Calculated properties

1. Na₃NbO₈ in I4̄2m, #121: GW (G0W0@PBEsol) calculated band gap 5.57 eV
2. Al₂TaC₂ in C2/c, #15: r2SCAN V/N 11.7 A^3/atom
3. In₄Ga₃P₆Sb in R3m, #160: BLYP (remark: doubtful: it includes the strain energy of another functional's geometry) heat of formation -0.26 eV atom⁻¹
4. ZrCo₂SiGe in I4mm, #107: r2SCAN heat of formation -0.61 eV atom⁻¹
5. MgSc2Fe in P4/mmm: PBEsol density of states N(E) averaged over approximately EF ± 0.2 eV 0.468 states/eV per atom
6. Cu₅Zn₄In in P4/mmm, #123, [110] axis strained uniaxially by -1.6%: HSE06 density of states N(E) averaged over approximately EF ± 0.2 eV 0.192 states/eV per atom, E_strain 1.533 meV/atom, longitudinal stress in uniaxial tension (+) or compression (−) -2.103 GPa
7. Cu3Pb in Pmmn: r2SCAN density of states N(E) averaged over approximately EF ± 0.2 eV 0.276 states/eV per atom
8. ordered Hg₀.₅Cd₀.₅S₀.₅Te₀.₅ in R3m, #160, (0001)-plane biaxial strain: -1%: r2SCAN V/N 30.2 A^3/atom
9. A15 Mo₃Sn: MACE-MPA-0 (machine-learned potential) heat of formation 0.04 eV atom⁻¹
10. In4NAs3 in P3m1: HSE06 V/N 25.0 A^3/atom
11. Mn2GaAl in P4/mmm: MACE-MPA-0 (machine-learned potential) lowest optical-branch frequency at the BZ center (negative for an imaginary mode) 150.2 cm^-1
12. C₄H₃F₂N in Pbca, #61: vdW-DF3-opt1 calculated band gap 3.15 eV
13. W₂FePt₉ in P4/mmm, #123: LDA density of states N(E) averaged over approximately EF ± 0.4 eV 1.093 states/eV per atom, degree of spin polarisation around EF -31.70 %, largest local spin magnetic moment μ_spin 2.962 μ_B
14. LiMgPdSn-type CrFeCoGe, biaxially strained by +1.6% in the (001) plane, cell otherwise fixed: LDA μ_orb of the most magnetic element -0.008 μ_B, E_strain 8.965 meV/atom, average in-plane stress (tensile positive) 7.908 GPa
15. Cd₃SSe₂ in P3m1, #156: HSE06 (remark: doubtful: it includes the strain energy of another functional's geometry) heat of formation -0.74 eV atom⁻¹
16. C₄H₄N₈O₂ in P2₁/c, #14: r²SCAN+D3(BJ) V/N 9.8 A^3/atom; vs measured: volume = 10.03 Å³/atom (153 K, diffraction)
17. C₆H₁₀F₆N₂Si in P2/c, #13, 4 GPa: r²SCAN+D3(BJ) calculated band gap 4.37 eV
18. TaVCo6 in Pmm2: MACE-MPA-0 (machine-learned potential) heat of formation -0.12 eV atom⁻¹
19. K₂Ge₂Se₅ in P2₁/c, #14: r²SCAN+rVV10 calculated direct band gap 2.313 eV
20. Al₃Ga₃N₅As in P3m1, #156: PBEsol heat of formation -0.86 eV atom⁻¹
21. CeCoAl₄ in Cmcm, #63: PET-OMat-S (machine-learned potential) G_VRH 56.83 GPa, Hill-averaged Young's modulus 139.8 GPa, isotropic Poisson ratio (VRH) 0.230, polycrystalline longitudinal sound velocity 5.800 km/s, polycrystalline shear wave velocity 3.436 km/s, θD from elastic constants 435.2 K
22. MnCoIn in I4mm: PBEsol+SOC density of states N(E) averaged over approximately EF ± 0.2 eV 0.650 states/eV per atom, largest local spin magnetic moment μ_spin 3.326 μ_B, maximum absolute local orbital moment 0.070 μ_B
23. C₇H₁₂Cl₆N₆O₆ in C2, #5, 2 GPa: PBEsol+D3(BJ) calculated band gap 3.84 eV
24. Cd2ScPd3 in P4/mmm: PET-OMat-S (machine-learned potential) V/N 17.8 A^3/atom
25. ordered Ta₀.₇₅Nb₀.₂₅FeCoGa in P4̄3m, #215, (111)-plane biaxial strain: -1.5%: PBEsol (remark: doubtful) E_strain 8.260 meV/atom
26. SrPbMgH₆ in P3m1, #156: HSE06+BSE refractive index n at 589 nm with electron-hole interaction 3.099
27. C₂N₂Te₃ in Pnma, #62: r²SCAN+D3(BJ) lowest optical-branch frequency at the BZ center (negative for an imaginary mode) 24.51 cm^-1
28. BiAlO3 in Pcca: SevenNet-l3i5 (machine-learned potential) heat of formation -2.09 eV atom⁻¹
29. ordered Al₀.₅Ga₀.₅Te in Cm, #8, (001)-plane biaxial strain: -1.5%: DD-r²SCANH calculated direct band gap 2.503 eV
30. Pd3Cu3Au2 in Cmmm: PBEsol V/N 14.0 A^3/atom
31. Sr₂ZrPd₃Sb₄ in P4̄m2, #115: HISS density of states N(E) averaged over approximately EF ± 0.2 eV 0.316 states/eV per atom
32. VBr₂I in Ama2, #40, ↑↑↓↓ spin order: rev-vdW-DF2 net magnetic moment μ 0.00 μB per atom